Calculated properties

V₂TaMn₃ in P4/mmm / MACE-MPA-0 (machine-learned potential) / average volume per atom: 12.8 Å^3/atom
Zr4PtCu in I422, +1% biaxial strain in the (100) plane / MACE-MPA-0 (machine-learned potential) / average volume per atom: 20.2 Å^3/atom
Ti5Mo4Ru in P4/mmm / HISS / average volume per atom: 15.2 Å^3/atom
SrPb₅Te₆ in C2/m, +3% biaxial strain parallel to (001) / GGA-PBEsol / average volume per atom: 34.8 Å^3/atom
CS₂ in Pa-3 / DFT-LDA / average volume per atom: 22.7 Å^3/atom
PdNi₃Au₃In₃ in P3m1 / SevenNet-l3i5 (machine-learned potential) / average volume per atom: 18.1 Å^3/atom
CuIrAl₁₀ in Pmmm / r²SCAN / average volume per atom: 15.1 Å^3/atom
Ni₂Cu₇Sn₃ in P3m1 / SevenNet-0 (machine-learned potential) / average volume per atom: 14.0 Å^3/atom
C₆H₁₄N₄O₆ in P2₁/c / PET-MAD-S 1.6+D3(BJ) (machine-learned potential) / average volume per atom: 8.5 Å^3/atom [expt.: volume = 9.43 Å³/atom (297 K, diffraction)]
C₇H₁₂Cl₆N₆O₆ in C2, P = 1 GPa / HSE06+D3(BJ) / average volume per atom: 11.3 Å^3/atom [expt.: C7H12Cl6N6O6 (C2) at ambient pressure: volume = 12.30 Å³/atom (295 K, diffraction)]
Nb₈Ru in I4/mmm / GGA-PBEsol / average volume per atom: 16.9 Å^3/atom
Nb₃Ru₄In in R-3m, -1.5% biaxial strain parallel to (0001) / r²SCAN / average volume per atom: 15.6 Å^3/atom
V6Ni3Pt in Amm2, at 8 GPa / GGA-PBEsol / average volume per atom: 11.9 Å^3/atom
ordered Zr₀.₂₅Ti₀.₇₅S₂ in R-3m / r²SCAN+D3(BJ) / average volume per atom: 20.6 Å^3/atom
L12 Ni₃Al, [111] axis strained uniaxially by -0.8% / GGA-PBEsol / average volume per atom: 10.8 Å^3/atom
Hf in R-3m / GGA-PBEsol / average volume per atom: 21.6 Å^3/atom [expt.: Hf (P63/mmc): volume = 22.35 Å³/atom (diffraction)]